CrFePt2Cd2 [R3m] / PBE (remark: not the ground state) / average DOS within approximately ±0.2 eV of the Fermi level 0.789 states/eV per atom / spin polarization near the Fermi level -10.61 % / largest on-site spin moment 3.416 μB
rutile ZnF2 [P42/mnm], +1.6% uniaxial strain along [100], other dimensions held / PBEsol / lowest ω$_{opt}$(Γ) (< 0 if imaginary) 69.08 cm^-1 / orientationally averaged electronic relative permittivity ε$_r$,∞ 2.571 / orientationally averaged refractive index in the long-wavelength limit 1.603 [measured: unstrained ZnF2 (rutile, P42/mnm): refractive index = 1.497 (single crystal)]
Y$_2$Sc$_3$Al$_2$N$_7$ [R3m] / PET-MAD-S 1.6+D3(BJ) (machine-learned potential) / formation energy -1.88 eV/atom
MoReTe$_4$ [P$\bar{6}$m2] / LDA / atomic volume 24.0 Å^3/atom
BaHf2O6Sr [Fm-3m, #225] / rSCAN / effective mass of electrons 0.48 m₀
KMgBi [P4/nmm], +2.25% shear strain between [100] and [001] / r²SCAN0 / theoretical bandgap energy 1.87 eV [measured: unstrained KMgBi (P4/nmm): band gap = 0.02 eV (single crystal, 5.2 K, scanning tunnelling spectroscopy)]
EuSi$_3$ [P4/mmm] / PBEsol / atomic volume 17.2 Å^3/atom
NbMo$_3$S$_4$Se$_4$ [P3m1], +1.5% biaxial strain in the (0001) plane / GFN1-xTB (tight binding) (remark: doubtful: it relaxed to a cell whose proportions differ from the given one's by over 8%) / atomic volume 18.7 Å^3/atom